Computed values

* La2Sn2O7 (lanthanum tin oxide) (Fd-3m, No. 227): HSE06 hybrid DFT formation energy -2.64 eV per atom; vs measured: formation enthalpy -3091 kJ/mol (drop solution calorimetry with the oxides' enthalpies)
* YFe4P2 (P42/mnm): r2SCAN meta-GGA formation energy -0.65 eV per atom
* HfSeS (P3m1, No. 156): r2SCAN+D4 formation energy -1.68 eV per atom
* V2GeN (P63/mmc): DFT (PBEsol) formation energy -0.87 eV per atom
* Zr4AlC3 (zirconium aluminum carbide) (P63/mmc, No. 194): DFT (PBEsol) formation energy -0.83 eV per atom
* Zn4B6O12Se (I-43m, No. 217): r2SCAN+rVV10 formation energy -2.28 eV per atom
* orthorhombic Sb2Se3: r2SCAN+rVV10 formation energy -0.29 eV per atom; vs measured: formation enthalpy -30.5 kcal/mol (298 K, high-temperature calorimetry)
* BaCuBr3 (barium copper bromide) (Pnma, No. 62): r2SCAN+rVV10 formation energy -1.60 eV per atom
* BaMg4Ge2 (barium magnesium germanide) (P42/mnm, No. 136): r2SCAN meta-GGA formation energy -0.38 eV per atom
* Zn2TeS (Cm): r2SCAN+rVV10 formation energy -0.71 eV per atom
* beta-Mn2V2O7: r2SCAN+U+rVV10 formation energy -2.31 eV per atom
* ZrSnSe4 (zirconium tin selenide) (Imm2, No. 44): HSEsol formation energy -0.95 eV per atom
* Bi16HfSn15O56 (bismuth hafnium tin oxide) (R-3, No. 148): r2SCAN meta-GGA formation energy -1.68 eV per atom
* V3PdCu (P4/nmm): r2SCAN meta-GGA formation energy -0.13 eV per atom
* intermetallic BaAu2Ga2 (Pnma, No. 62): r2SCAN meta-GGA formation energy -0.61 eV per atom
* Sc6CoRu5 (Immm): r2SCAN meta-GGA formation energy -0.52 eV per atom
* intermetallic LiRhAl2 (Fm-3m, No. 225): r2SCAN+rVV10 formation energy -0.72 eV per atom
* LuMn6Al6 (Imm2): r2SCAN meta-GGA formation energy -0.30 eV per atom
* Ag16BiAl15Te8Se24 (P1): HSEsol formation energy -0.63 eV per atom
* Ag2HgSnSeS3 (Cm, No. 8): HSE06 hybrid DFT formation energy -0.32 eV per atom
* La4Ir2I3 (lanthanum iridium iodide) (P-3m1, No. 164): r2SCAN+rVV10 formation energy -1.28 eV per atom
* Co7NiSi16 (cobalt nickel silicide) (Fm-3m, No. 225): r2SCAN meta-GGA formation energy -0.41 eV per atom
* intermetallic Na2MgSn (P63/mmc, No. 194): optB86b-vdW formation energy -0.24 eV per atom
* intermetallic LaIn5 (Cmmm, No. 65): r2SCAN+rVV10 formation energy -0.37 eV per atom
* Ti16Fe31Ga16 (I-43m), no spin: r2SCAN meta-GGA formation energy -0.13 eV per atom
* NiIrCl6 (C2): r2SCAN+rVV10 formation energy -0.86 eV per atom
* intermetallic Pd4Pt4Cd (I4/mmm, No. 139): r2SCAN meta-GGA formation energy -0.15 eV per atom
* Ba4As4Se11 (Pnnm, No. 58): r2SCAN+rVV10 formation energy -1.15 eV per atom
* intermetallic HfAu3 (Pmmn, No. 59): r2SCAN meta-GGA formation energy -0.51 eV per atom
* VMo7F48 (vanadium molybdenum fluoride) (Immm, No. 71): HSE06+D3 formation energy -2.40 eV per atom
* TeO2 (P212121): HSEsol formation energy -1.01 eV per atom; vs measured: TeO2 (P41212): formation enthalpy -322.7 kJ/mol
* Hg2Cd2ZnTe5 (mercury cadmium zinc telluride) (I-4m2, No. 119): r2SCAN meta-GGA formation energy -0.41 eV per atom